Simulation summary

1. MnBi2S4, sheet: DFT-HSE06 calculated band gap 1.81 eV
2. Zr₂N₂O in No. 11, P21/m starting geometry: HSE06+D3(BJ)-ATM calculated band gap 2.08 eV
3. In3PAs2 in C222: PBE0 calculated band gap 1.33 eV; vs experiment: In3PAs2 (alloy, F-43m): band gap 0.7 eV (0 K, transmission edge and photoluminescence)
4. AgCu₅Al₂ in No. 166: rev-vdW-DF2 calculated band gap 0.00 eV
5. AgAu in No. 166: AM05 calculated band gap 0.00 eV
6. ScB₂N₃ in No. 38, at the lattice parameters of AlB₂N₃: r2SCAN+rVV10 calculated band gap 0.69 eV
7. BN in No. 42, uniaxial strain ε = -2% along [010]: rev-vdW-DF2 calculated band gap 3.26 eV; vs experiment: unstrained BN (hexagonal, P63/mmc): band gap 5.9 eV
8. GeSb₂Se₄, sheet, uniaxial ΔL/L0 = -1% along the in-plane direction orthogonal to a shortest lattice vector: HSEsol calculated band gap 0.29 eV
9. Cu2GaAlO4 in P-3m1, -3% biaxial strain in the (0001) plane: DFT-HSE06 calculated band gap 2.97 eV; vs experiment: unstrained CuAl0.5Ga0.5O2 (alloy, R-3m): band gap 2.84 eV (optical absorption)
10. fluorite CdF₂ in No. 225, ε_biax = +2% in the (111) plane, all other strains zero: AM05 calculated band gap 2.71 eV; vs experiment: unstrained CdF2 (Fm-3m): optical gap 8.0 eV (reflection spectroscopy)
11. YScAl₂N₄ in No. 10: DFT-PBEsol calculated band gap 0.50 eV
12. AlBN2 in P-6m2: HSEsol calculated band gap 3.62 eV
13. VP2 in C2/m, on the lattice of WP2: vdW-DF-C09 calculated band gap 0.00 eV
14. columbite TiO₂, biaxial ε∥ = +2.4%, (010) plane: DFT-PBEsol calculated band gap 2.31 eV; vs experiment: TiO2 (Pbcn): band gap 3.18 eV (powder, nanostructure, valence-loss EELS and UV-VIS diffuse reflectance)
15. Na₂TaNbO₆ in No. 146, biaxial ε∥ = -3%, (0001) plane: HSE06@PBE calculated band gap 4.82 eV
16. Sr₂SnTiO₆ in No. 25: HSEsol calculated band gap 3.82 eV
17. YAlN₂ in No. 187: GW (G₀W₀@PBE) calculated band gap 1.34 eV
18. Si₂GeSn in No. 156, ε_biax = +3% in the (0001) plane, all other strains zero: DFT-r2SCAN calculated band gap 0.00 eV
19. WMoS₄, sheet, under an in-plane biaxial strain of +4%: GFN1-xTB (tight binding) calculated band gap 0.95 eV
20. Zr₂GeSiO₈ in No. 65: PBE0@PBE calculated band gap 3.94 eV
21. MnNiSe₂ in No. 160, at the lattice parameters of MnNiTe₂: DFT (LDA) calculated band gap 0.00 eV
22. rhombohedral MoS₂: GW (G₀W₀@PBE) calculated band gap 1.10 eV
23. KSbN₂O₈ in No. 148, biaxial ε∥ = +3%, (0001) plane: PBEsol0 calculated band gap 4.24 eV
24. PbMgSSe in R3m, at 4 GPa: HSE06@PBE (remark: doubtful: the step to a band edge, which was taken from another method's bands, may not hold here) calculated band gap 2.26 eV
25. half-Heusler MnCoTe: DFT-PBEsol calculated band gap 0.00 eV
26. ScInO3 in R3c, +0.5% biaxial strain in the (10-10) plane: DFT-PBE calculated band gap 2.90 eV
27. Cu₂CoAl in No. 164, uniaxial strain ε = -0.75% along [0001]: DFT-PBE calculated band gap 0.00 eV
28. Al₂AgCuCl₈ in No. 81: HSEsol calculated band gap 4.26 eV
29. 2H-SiC, at a pressure of 10 GPa: GW (G₀W₀@PBE) calculated band gap 3.12 eV; vs experiment: SiC (P63mc) at ambient pressure: band gap 3.33 eV (optical)
30. BaCaNb2O6 in P4/mmm, at 10 GPa: DFT-PBEsol calculated band gap 0.00 eV
31. Ta2Nb2CN3 in I4/mmm, at 7.5 GPa: DFT-r2SCAN calculated band gap 0.00 eV
32. AlN, ε_biax = +1.5% in the (0001) plane, all other strains zero: r2SCAN+D3(BJ) calculated band gap 4.61 eV; vs experiment: unstrained AlN (2H, P63mc): band gap 6.2 eV (direct)